When Na3SbSe4 (I-43m) is measured, the volume is 26.38 Å³/atom (diffraction). At the PBE+D3(BJ) level, cubic sodium selenoantimonate (I-43m, no. 217) shows an average volume per atom of 24.8 Å³/atom.
According to DFT (r2SCAN), Cu6CoO4 (P42/nmc, no. 137) has a net magnetization of 0.00 μB/atom.
According to PBE+U, Ag6TiV2F18 (P1, no. 1) has a net magnetization of 0.07 μB/atom.
According to revTPSS, Na3TaS4 (I-43m) has a hole effective mass (harmonic mean over directions) of 0.849 m_0.
According to DFT (PBE), Zr3O (P6322) (-1.5% uniaxial strain along [11-20]) has a D(E) averaged from about 0.2 eV below to about 0.2 eV above EF of 0.698 states/eV per atom, a ΔE vs. the undeformed cell of 1.596 meV/atom and a tension-positive uniaxial stress of -1.791 GPa.
According to DFT (PBE), monoclinic Li3Co2SbO6 has a net magnetization of 0.50 μB/atom.
According to GLLB-SC, Ba4InNbO8 (C2/m, no. 12) (P = 6 GPa) has a hole effective mass (harmonic mean over directions) of 1.774 m_0.
At the PET-OMat-S (machine-learned potential) level, CoPt4Ni3Si8 (Pm, no. 6) (uniaxial strain ∥ [001]: +1.6%) shows an average volume per atom of 13.8 Å³/atom.
According to PBE+D3(BJ), CdIn2HfO4 (P-3m1, no. 164) has a mass per unit volume of 6.861 g/cc, a mean NN distance of 2.093 Å, a lattice parameter a of 3.280 Å, a lattice constant c of 15.18 Å and a mean Hf-site bond distance (CN = 6) of 2.119 Å.
According to DFT (PBE), HfTiGe2 (Amm2) has a ΔEf of -0.45 eV atom⁻¹.
According to MS2, Zr4Al2CN (P-3m1) (remark: doubtful: it includes the strain energy of another functional's geometry) has a ΔEf of -0.96 eV atom⁻¹.
At the WC level, a 2D sheet of Hf2VSe6 (in-plane strain: -0.5%, biaxial) shows a D(E) averaged from about 0.2 eV below to about 0.2 eV above EF of 0.524 states/eV per atom, a spin polarization P close to the Fermi level of 83.32 % and a maximum local spin moment of 1.201 μB.
According to BLYP+U, Ce2TiO6 (P-3m1, no. 164) has a hole effective mass (harmonic mean over directions) of 1.265 m_0.
At the PET-OMat-S (machine-learned potential) level, Nb3Cr2N5 (C2/m) shows a ΔEf of -0.73 eV atom⁻¹.
According to DFT (r2SCAN), TaNbRu2 (P4mm) has a D(E) averaged from about 0.4 eV below to about 0.4 eV above EF of 0.759 states/eV per atom.
According to DFT (PBEsol), Ga2AlSb3 (I-4m2, no. 119) has a Voigt–Reuss–Hill shear modulus of 30.37 GPa, a Hill-averaged Young's modulus of 76.36 GPa, an elastic stiffness constant C11 of 98.14 GPa, an elastic stiffness constant C12 of 20.76 GPa and an elastic stiffness constant C13 of 38.23 GPa.
At the DFT (PBEsol) level, MoSiC2 (P3m1) (remark: without LO-TO splitting) shows a highest optical phonon frequency at Γ of 777 cm⁻¹.
According to DFT (PBEsol), Ga5P2As3 (R3m) (on the lattice of In5P2As3) has a mean NN distance of 2.569 Å and a mean Ga-site bond distance (CN = 4) of 2.599 Å.
According to DFT (PBE), SnGe3O8 (Pmmm) (-3% biaxial strain in the (001) plane) has an average electron effective mass of 0.23 m_0.
According to TPSS, PdPtS2 (P-3m1, no. 164) has a D(E) averaged from about 0.2 eV below to about 0.2 eV above EF of 0.422 states/eV per atom and an average band velocity magnitude at EF of 3.919 10⁵ m/s.
Measurements on CdS (F-43m) find a band gap of 2.42 eV (sphalerite, 298 K). At the WC level, zincblende cadmium sulfide shows a calculated direct gap Eg,dir of 0.966 eV.
At the DFT (PBE) level, Sn2ZrTiO4S2 (I4mm) (remark: doubtful) shows an average electron effective mass of 1.13 m_0.
At the MACE-MPA-0 (machine-learned potential) level, MnFe2Ni9 (Cmmm) shows an average volume per atom of 11.3 Å³/atom.
At the DFT (PBEsol) level, HfZrTiSiO8 (P2, no. 3) (-2% (100) biaxial strain) shows an average volume per atom of 11.7 Å³/atom.